DFT results

| Crystal | Symmetry | System | Method | Remark | Result | measured |
|---|---|---|---|---|---|---|
| TaV$_{2}$MoO$_{6}$ | R3, #146 | +1.6% biaxial strain parallel to (0001) | DFT (LDA) | - | density of electronic states g(E) within roughly 0.2 eV on either side of the Fermi level 0.645 states/eV per atom; spin polarisation of the electronic states near the Fermi level 76.29 %; maximum site-projected spin moment 1.540 μB | - |
| CoS$_{2}$O$_{7}$ | P$\bar{1}$, #2 | - | AM05 | - | net spin moment 0.30 μ_B/atom | - |
| MgLa$_{2}$ | I4/mmm, #139 | - | DFT-HSE06 | - | density of electronic states g(E) within roughly 0.2 eV on either side of the Fermi level 1.065 states/eV per atom; average v$_{F}$ 2.726 10⁵ m/s; shear modulus (VRH average) 17.20 GPa; E$_{Hill}$ 42.48 GPa; elastic constant C$_{11}$ 47.92 GPa; elastic constant C$_{12}$ 20.59 GPa | - |
| ThRhAs | F-43m | - | MACE-MPA-0 (machine-learned potential) | - | V/N 22.3 Å3/atom | - |
| Ta3Pb | I-42m | - | DFT-PBEsol | - | V/N 19.7 Å3/atom | - |
| Pb$_{4}$SnS$_{2}$Se$_{3}$ | R$\bar{3}$m, #166 | -1% biaxial strain parallel to (0001) | CHGNet 0.3.0 (machine-learned potential) | - | V/N 28.3 Å3/atom | - |
| Ca$_{2}$PbCl$_{6}$ | P$\bar{3}$1m, #162 | - | rev-vdW-DF2 | - | elastic constant C$_{33}$ 18.24 GPa; elastic constant C$_{44}$ 5.58 GPa; ν (Hill average) 0.286 | - |
| KPH | P1 | -3% uniaxial strain along [100] | DFT-r2SCAN | doubtful: it relaxed to a cell whose proportions differ from the given one's by over 8% | calculated bandgap energy 2.12 eV | - |
| Ba$_{2}$ZnSeO$_{6}$ | Fm$\bar{3}$m, #225 | - | DFT-r2SCAN | - | E$_{f}$ -1.98 eV atom⁻¹ | - |
| TlTaF6 | R-3m | - | OFR2 | - | calculated direct gap E$_{g}$,dir 6.135 eV | - |
| HgAlInS2Te2 | C2 | - | DFT-PBEsol | - | V/N 28.6 Å3/atom | - |
| Mg5Zr4 | I4/mmm | +2% biaxial strain in the (110) plane | DFT-PBEsol | - | V/N 22.6 Å3/atom | - |
| CoPd$_{4}$In | Cmmm, #65 | same cell size and shape as AuPd$_{4}$In | DFT-r2SCAN | - | bulk elastic modulus 116 GPa | - |
| Ag$_{3}$Cl$_{5}$ | C2/m, #12 | - | DFT-PBEsol | - | E$_{f}$ -0.44 eV atom⁻¹ | - |
| BaTl$_{2}$MoWO$_{8}$ | R3m, #160 | - | GAM | - | hole conductivity effective mass (directional harmonic mean) 1.286 mₑ | - |
| LiLa2RuO6 | P21/c | +2.4% biaxial strain in the (001) plane, other dimensions held | DFT-HSE06 | - | net spin moment 0.30 μ_B/atom | - |
| InAl3SbAs3 | P1 | - | PET-OMat-S (machine-learned potential) | - | V/N 26.5 Å3/atom | - |
| La3RhPd2Ga3 | P-62m | - | OFR2 | - | density of electronic states g(E) within roughly 0.2 eV on either side of the Fermi level 0.580 states/eV per atom | - |
| NaAu$_{3}$VTe$_{4}$ | P$\bar{4}$3m, #215 | - | rMS-RPBEl | - | net spin moment 0.11 μ_B/atom | - |
| Bi$_{2}$AsTe | R$\bar{3}$m, #166 | - | DFT-r2SCAN | - | E$_{f}$ -0.02 eV atom⁻¹ | - |
| CdHg$_{2}$SSe$_{2}$ | Imm2, #44 | - | DFT-PBEsol | - | E$_{f}$ -0.32 eV atom⁻¹ | - |
| C$_{4}$H$_{12}$Br$_{6}$O$_{4}$Ta$_{2}$ | P$\bar{1}$, #2 | at a pressure of 1.5 GPa | HSE06+D3(BJ) | - | lowest zone-center optical phonon frequency (negative if imaginary) 33.22 cm-1 | - |
| CuAl2-type dichromium boride | - | - | vdW-DF3-opt2 | - | V/N 9.2 Å3/atom | volume = 9.67 Å³/atom (diffraction) |
| PbZnSSe | P2/m, #10 | - | DFT-HSE06 | - | calculated bandgap energy 0.00 eV | - |
| Pd$_{5}$Si$_{2}$ | C2/c, #15 | - | DFT-PBEsol | - | calculated bandgap energy 0.00 eV | - |
| PdCo$_{2}$Sn$_{4}$ | C2/m, #12 | +0.8% biaxial strain parallel to (100) | DFT-r2SCAN | - | distance from Sn to its farthest first-shell neighbor 3.247 angstrom; perpendicular strain ε$_{⊥}$ along the (100) normal -0.731 % | - |
| TiPt$_{2}$SSe$_{5}$ | P3m1, #156 | - | DFT (LDA) | - | density of electronic states g(E) within roughly 0.2 eV on either side of the Fermi level 0.214 states/eV per atom | - |
| SrCd5P4 | P-3m1 | - | TPSS | doubtful: the gap is so narrow that the bands may be crossed or inverted | calculated direct gap E$_{g}$,dir 0.351 eV | - |
| NaBaTiBiO6 | F-43m | - | DFT-r2SCAN | - | E$_{f}$ -2.31 eV atom⁻¹ | - |
| Mg$_{2}$GaSbN$_{4}$ | Pmn2$_{1}$, #31 | - | DFT-HSE06 | - | calculated bandgap energy 2.69 eV | - |
| Ru$_{2}$RhNi$_{2}$Ti$_{5}$ | R$\bar{3}$m, #166 | - | SevenNet-l3i5 (machine-learned potential) | - | shear modulus (VRH average) 37.98 GPa; E$_{Hill}$ 106.8 GPa; elastic constant C$_{11}$ 251.9 GPa; elastic constant C$_{12}$ 167.6 GPa; elastic constant C$_{13}$ 147.0 GPa; elastic constant C$_{33}$ 267.4 GPa | - |
| NaNCO | Cmcm | - | DD-r2SCANH+SOC | - | calculated direct gap E$_{g}$,dir 8.885 eV | - |